Within DFT-PBEsol, molybdenum phosphide (space group P6<sub>3</sub>/mmc, no. 194) ((0001) plane strained biaxially by +2%) (remark: without LO-TO splitting) is found to have a top optical phonon of 449 cm-1. In experiments on unstrained MoP (P-6m2), the highest zone-centre phonon is 409 cm⁻¹ (single crystal, Raman at room temperature).
Within DFT (LDA), a two-dimensional crystal of BiInSe<sub>3</sub> (remark: without LO-TO splitting) is found to have a top optical phonon of 204 cm-1.
ordered Zr<sub>0.5</sub>Ti<sub>0.5</sub>O<sub>2</sub> (space group Cmmm, no. 65) ((100) plane strained biaxially by +1.6%) was studied in DFT-PBE (remark: without LO-TO splitting), where its top optical phonon equals 741 cm-1. Experimentally, unstrained Zr0.5Ti0.5O2 (alloy, Pbcn) has a highest zone-centre phonon of 799 cm⁻¹ (Raman spectroscopy).
Within DFT-PBEsol, ordered Hf<sub>0.75</sub>Zr<sub>0.25</sub>O<sub>2</sub> (space group P-42m, no. 111) (-3.6% biaxial strain parallel to (001), zero out-of-plane strain) (remark: without LO-TO splitting) is found to have a top optical phonon of 783 cm-1.
Pb<sub>2</sub>CGe (space group R3m, no. 160) was studied in PET-OMat-S (machine-learned potential) (remark: without LO-TO splitting), where its top optical phonon equals 414 cm-1.
LiRuN (space group P6<sub>3</sub>mc, no. 186) ((0001) plane strained biaxially by +0.8%) was studied in SevenNet-0 (machine-learned potential) (remark: without LO-TO splitting), where its top optical phonon equals 409 cm-1.
Within DFT (LDA), HgCdSeTe (space group R3m, no. 160) (lattice parameters set to HgZnSeTe values) (remark: without LO-TO splitting) is found to have a top optical phonon of 206 cm-1.
Within SevenNet-l3i5 (machine-learned potential), ordered InSb<sub>0.25</sub>As<sub>0.75</sub> (space group Cmmm, no. 65) (remark: without LO-TO splitting) is found to have a top optical phonon of 126 cm-1.
Zn<sub>3</sub>SeTe<sub>2</sub> (space group P3m1, no. 156) was studied in PBE+D3 (remark: without LO-TO splitting), where its top optical phonon equals 217 cm-1.
NaBe<sub>2</sub>BO<sub>3</sub>F<sub>2</sub> (space group R32, no. 155) was studied in DFT-PBE (remark: without LO-TO splitting), where its top optical phonon equals 1286 cm-1.
SnGeSTe (space group R3m, no. 160) (-3.6% biaxial strain parallel to (0001), zero out-of-plane strain) was studied in DFT-PBEsol (remark: without LO-TO splitting), where its top optical phonon equals 206 cm-1.
Within GFN1-xTB (tight binding), a two-dimensional crystal of ZrSSe (in-plane ε<sub>xx</sub> = ε<sub>yy</sub> = +2%) (remark: without LO-TO splitting) is found to have a top optical phonon of 257 cm-1.